First-principles data

Crystal & Space group & Case & Method & Remark & Result & experiment \\
\hline
ordered In$_{0.5}$Al$_{0.5}$Se & Pnma, orthorhombic & - & HSE12 & - & theoretical E$_g$ 1.59 eV & - \\
In$_2$Co$_3$O$_8$ & C2/m, monoclinic & neutral In$_\text{i}$, 26-site supercell, all Δμ = 0 relative to the elemental phases & HSE06 hybrid DFT & doubtful: it includes the strain energy of another functional's geometry & energy of formation -0.60 eV & - \\
CrGe$_2$F$_6$ & P$\bar{1}$, triclinic & neutral V$_\text{F}$ (site 2 of 3), supercell of 36 atoms & r2SCAN+rVV10 & - & mean outward displacement of first-shell atoms from the defect site -0.291 angstrom; greatest distance moved by any host atom 0.467 angstrom & - \\
As$_2$S$_2$Se & - & ultrathin sheet & HISS & - & theoretical maximum gap around the Fermi energy 3.448 eV; theoretical energy separation between the highest filled and lowest empty states 3.448 eV & - \\
V$_3$TaO$_{10}$ & P$\bar{4}$m2, tetragonal & N$_\text{O}$ (next to 1 V), 10% N substitution & HSE06+D3(BJ) & doubtful & theoretical maximum gap around the Fermi energy 1.173 eV & - \\
NiCa$_6$As$_2$ & P$\bar{6}$2m, hexagonal & neutral Ni$_\text{As}$, 27-site supercell, all Δμ = 0 relative to the elemental phases & MACE-MPA-0 (machine-learned potential) & - & energy of formation 3.01 eV & - \\
Zr$_3$S$_5$Te & P31m, trigonal & - & rVV10 & - & mean atomic volume 25.1 A^3/atom & - \\
NiTaGe & P$\bar{6}$2m, hexagonal & neutral Ni$_\text{Ta}$, supercell of 27 atoms & r2SCAN meta-GGA & - & mean outward displacement of first-shell atoms from the defect site -0.019 angstrom; greatest distance moved by any host atom 0.253 angstrom & - \\
ordered Mg$_{0.4}$Zn$_{0.6}$S (100) surface & Imm2, orthorhombic & t$_{film}$ = 5.8 Å & HSE06 hybrid DFT & - & theoretical E$_g$ 3.84 eV & - \\
V3PtN & C2/m & (100) surface, 17.6 Å film & r2SCAN+SOC & - & density of states within about 0.2 eV of the Fermi energy 0.810 states/eV per atom & - \\
SnSTe & R3m, rhombohedral & Hf$_\text{Sn}$ (3-fold site), substitution level 1/8 & DFT (PBEsol) & - & substitution energy E$_{sub}$ -2.27 eV & - \\
SnPb$_5$Te$_6$ & P2/m, monoclinic & - & HSEsol & - & theoretical maximum gap around the Fermi energy 0.835 eV; theoretical energy separation between the highest filled and lowest empty states 0.835 eV & - \\
body-centered cubic vanadium metal (0001) surface & - & t$_{film}$ = 10.6 Å & HSE06 hybrid DFT & - & theoretical E$_g$ 0.00 eV & bulk V (Im-3m): band gap = 0 eV (a metal, no gap) \\
argentous fluoride (10$\bar{1}$0) surface & P6$_3$/mmc, hexagonal & t$_{film}$ = 13.2 Å & HSE12 & doubtful: it includes the strain energy of another functional's geometry & surface formation energy 0.31 J/m² & - \\
Rh$_3$Mn$_2$La & P6/mmm, hexagonal & neutral V$_\text{Mn}$, 36-site supercell, all Δμ = 0 relative to the elemental phases & PET-OMat-S (machine-learned potential) & - & energy of formation 0.92 eV & - \\
Nb$_4$Hf$_2$C$_3$ & C2/m, monoclinic & - & DFT (PBEsol) & - & density of states within about 0.4 eV of the Fermi energy 0.472 states/eV per atom; G$_H$ 103.7 GPa; VRH Young's modulus 265.6 GPa; largest normal-mode wavenumber at the simulation cell's Brillouin-zone center 668.1 cm⁻¹; mixing enthalpy with respect to P$\bar{3}$m1 Nb$_2$C and P$\bar{3}$m1 Hf$_2$C -7.178 meV/atom; Poisson's ratio (Hill) 0.281 & - \\
AuPtRhTi (100) surface & I$\bar{4}$m2, tetragonal & t$_{film}$ = 7.9 Å & DFT (PBEsol) & - & surface formation energy 2.31 J/m² & - \\
Cs2AuMnBr6 & I4/mmm & (100) surface, 11.6 Å film & r2SCAN+rVV10 & - & largest on-site spin moment 3.974 Bohr magnetons & - \\
FePtCu2 & I-4m2 & - & EAM (force field) & - & lowest zone-center optical phonon frequency (negative if imaginary) 146.1 cm⁻¹ & - \\
Ge8SSe7 & Cm & Bi substituting for Se (site 1 of 5), 1 in 14 & SCAN+rVV10 & doubtful: it includes the strain energy of another functional's geometry & substitution energy E$_{sub}$ 1.91 eV & - \\
La2Ni3PtSi2Ge2 & I212121 & - & DFT (PBEsol) & - & mean atomic volume 16.6 A^3/atom & - \\
FeTi$_3$N & Cmcm, orthorhombic & - & PET-OMat-S (machine-learned potential) & - & G$_H$ 78.66 GPa; VRH Young's modulus 206.4 GPa; Poisson's ratio (Hill) 0.312; isotropic aggregate V$_P$ 7.184 km s⁻¹; shear sound speed (polycrystalline) 3.754 km s⁻¹; Debye temperature from elastic wave velocities 535.9 K & - \\
Y3Sc4InN8 & P-4m2 & P substituting for N (site 2 of 4), 1 in 16 & DD-r2SCANH & - & theoretical maximum gap around the Fermi energy 0.943 eV; theoretical energy separation between the highest filled and lowest empty states 0.943 eV & - \\
Au$_4$Tl$_2$S$_3$ & Pmmn, orthorhombic & Ni$_\text{Au}$ (site 2 of 2), substitution level 1/16 & HSE06 hybrid DFT & doubtful: it includes the strain energy of another functional's geometry & substitution energy E$_{sub}$ -0.14 eV & - \\
Ga$_4$Pd$_6$Y & P$\bar{6}$m2, hexagonal & Cd$_\text{Ga}$ (9-fold site), substitution level 1/12 & HSE06 hybrid DFT & doubtful: it includes the strain energy of another functional's geometry & substitution energy E$_{sub}$ 1.53 eV & - \\
Sb2Ga2STeSe4 & Cm & - & r2SCAN+D3(BJ) & - & crystal density 5.597 g/cm^3; mean nearest-neighbour (NN) spacing 2.611 angstrom; lattice parameter a 20.03 angstrom; unit cell dimension b 3.789 angstrom; cell parameter along the c axis 7.023 angstrom; lattice angle β of the conventional cell 107.1 ° & - \\
AuBi2Te (11-20) surface & R-3m & thickness t = 6.3 Å & r2SCAN meta-GGA & - & surface formation energy 0.40 J/m² & - \\
VRb$_2$Cl$_4$Br$_2$ (100) surface & I4/mmm, tetragonal & t$_{film}$ = 10.6 Å & r2SCAN meta-GGA & - & surface formation energy 0.07 J/m² & - \\
Bi$_4$ZnMgSr$_2$ (100) surface & I$\bar{4}$m2, tetragonal & t$_{film}$ = 4.5 Å & HISS & - & VBM depth below vacuum 4.46 eV & - \\
EuFe2P2 & I4/mmm & (101) surface, 7.1 Å film & DFT (PBEsol) & - & workfunction 4.71 eV & - \\
Fe$_8$Si & I4/mmm, tetragonal & - & HISS & - & magnetization M 2.45 μB per atom & - \\
CuScB (100) surface & Cmcm, orthorhombic & t$_{film}$ = 3.4 Å & DFT (PBEsol) & - & surface formation energy 2.19 J/m² & - \\